{"formula": "AuSr2", "sg": "I4/mmm", "xc": "r²SCAN+SOC", "volume [Å³/atom]": 35.8}
{"formula": "ZnPtSi", "sg": "P4/nmm", "xc": "DFT (r2SCAN)", "volume [Å³/atom]": 16.5}
{"formula": "BeS", "sg": "P4_2/mnm", "lab value": "BeS (F-43m): formation enthalpy = -234 kJ/mol (298 K)", "xc": "DFT (PBEsol)", "formation energy [eV/atom]": -1.05}
{"formula": "ScLa4", "sg": "R-3m", "case": "pressurized to 2 GPa", "xc": "DFT (r2SCAN)", "lowest optical phonon at the zone centre (negative if imaginary) [cm⁻¹]": 21.58}
{"formula": "Zn3Hg2S5", "sg": "R3m", "case": "+1% strain applied along the [11-20] axis", "xc": "Stillinger-Weber (force field)", "volume [Å³/atom]": 21.9}
{"formula": "BaAg2Br8", "sg": "I422", "case": "+1% uniaxial strain along [110]", "xc": "PET-MAD-S 1.6 (machine-learned potential)", "remark": "doubtful: it relaxed to a cell whose proportions differ from the given one's by over 8%", "energy relative to the unstrained cell [meV/atom]": 0.172, "uniaxial stress, positive in tension [GPa]": 0.179}
{"formula": "ScZrMo4", "sg": "F-43m", "xc": "hybrid DFT (HSE06)", "bulk modulus [GPa]": 191}
{"formula": "CaPd3ZnAl", "sg": "P2/m", "xc": "PET-OMat-S (machine-learned potential)", "lowest optical phonon at the zone centre (negative if imaginary) [cm⁻¹]": 74.26}
{"formula": "Zn2SSe", "sg": "I-42d", "xc": "DFT (PBEsol)", "lowest optical phonon at the zone centre (negative if imaginary) [cm⁻¹]": 75.86}
{"formula": "double perovskite WCaBa2O6", "sg": "Fm-3m", "lab value": "WCaBa2O6 (I4/m): optical gap = 3.6 eV (at room temperature, from the onset of optical absorption)", "xc": "DFT (PBEsol)", "calculated smallest direct gap [eV]": 2.842}
{"formula": "MoAs", "sg": "P-6m2", "xc": "rSCAN", "density of states within about 0.2 eV of the Fermi level [states/eV per atom]": 0.430, "mean Fermi velocity [10⁵ m/s]": 5.655}
{"formula": "K2TeBr4I2", "sg": "C2/m", "xc": "DFT (r2SCAN)", "formation energy [eV/atom]": -1.19}